NiPS3 in C2/m by LDA → largest local magnetic moment (spin contribution) 0.949 Bohr magnetons [expt.: ordered moment = 1.05 μB (for Ni, by neutron diffraction)]